Simulation summary

| compound | space group | case | experiment | functional | remark | result |
|---|---|---|---|---|---|---|
| β-GaSe | No. 194 | Be(Ga), doped with 6.25% beryllium | undoped GaSe (P63/mmc): band gap = 2.0 eV | HSE06+D3(BJ) | - | theoretical widest gap near the Fermi level 1.217 eV; theoretical gap between filled and empty levels 0.000 eV |
| Ca2MnNi3As4 | No. 21 | Bi(As) (site 1 of 3), 1/12 substitution | - | DFT (LDA) | - | density of states within about 0.4 eV of the Fermi level 0.504 states/eV per atom; spin polarisation near the Fermi level 5.43 %; net spin moment of the cell 10.49 μB; largest spin moment on one atom 3.553 μB |
| Mg3IrAu2 (110) | No. 123 | 6.6 Å slab | - | DFT-HSE06 | - | work function 4.20 eV |
| AmI2 (001) | No. 14 | 7.6 Å slab | - | HISS | - | net moment 2.33 μB per atom |
| Mn6CoPt | P4/mmm | Ir substituting for Co, 1 in 4 | - | DFT (LDA) | doubtful: it includes the strain energy of another functional's geometry | substitution energy -0.08 eV |
| SnZrS3 | Pnma | (010) surface, 7.4 Å film | - | DFT-PBEsol | - | surface energy 0.56 J/m² |
| BaSeS | No. 63 | sheet, 3L | - | optB86b-vdW | - | theoretical smallest direct gap 1.284 eV |
| CaSn2S5 | Pmmn | sheet, 1 layer | - | N12 | doubtful: it includes the strain energy of another functional's geometry | energy of formation -0.71 eV per atom |
| Sc2Ir5B4 | Fmmm | neutral Ir vacancy (site 2 of 3), 33-atom cell | - | rev-vdW-DF2 | - | density of states within about 0.4 eV of the Fermi level 0.384 states/eV per atom |
| TaAsTe (001) | No. 71 | 6.4 Å slab | - | DFT-PBEsol | - | work function 4.67 eV |
| RbWCl6 | R-3m | (11-20) surface, 9.5 Å film | - | DFT-r2SCAN | - | density of states within about 0.2 eV of the Fermi level 1.503 states/eV per atom |
| TaNb2Si2 | No. 127 | - | - | DFT-PBEsol | - | volume 15.5 Å³ per atom |
| YSc3Al4N8 | Cm | neutral Al vacancy (site 4 of 4), 48-atom cell | - | DFT-HSE06 | doubtful | net spin moment of the cell 0.249 μB; largest spin moment on one atom 0.467 μB |
| Ti2NbGe2 (100) | No. 127 | 13.6 Å slab | - | HSEsol | doubtful: it includes the strain energy of another functional's geometry | surface energy 2.75 J/m² |
| MgAu5Cu4 | No. 123 | - | - | PET-OMat-S (machine-learned potential) | - | lowest optical phonon at the zone centre (negative if imaginary) 42.73 cm⁻¹ |
| CdZn3Te4 (010) | No. 8 | 6.5 Å slab | - | DFT-r2SCAN | - | surface energy 0.31 J/m² |
| stannite Cu2CdGeSe4 | I-42m | Sn substituting for Se, 1 in 16 | - | PET-MAD-S 1.6 (machine-learned potential) | - | substitution energy 2.00 eV |
| SrIr4In6 (001) | No. 121 | 10.0 Å slab | - | DFT-PBEsol | - | density of states within about 0.2 eV of the Fermi level 0.819 states/eV per atom |
| GeSiO4 | Pc | - | - | DFT-r2SCAN | - | energy of formation -2.40 eV per atom |
| CrPdAs (010) | No. 62 | 3.8 Å slab | - | DFT-HSE06 | - | net moment 1.31 μB per atom |
| Zr3Ti2TaN6 | No. 12 | - | - | DFT-HSE06 | - | density of states within about 0.4 eV of the Fermi level 0.326 states/eV per atom |
| Mg2LaPt2 | I4/mmm | (100) surface, 8.1 Å film | - | DFT-r2SCAN | - | surface energy 1.13 J/m² |
| In3Ga2As4Sb (11-20) | No. 160 | 6.4 Å slab | - | DFT (LDA) | - | electron affinity 4.66 eV |
| LaIrGe (001) | No. 198 | 6.5 Å slab | - | HSEsol+SOC | doubtful: it includes the strain energy of another functional's geometry | surface energy 1.45 J/m² |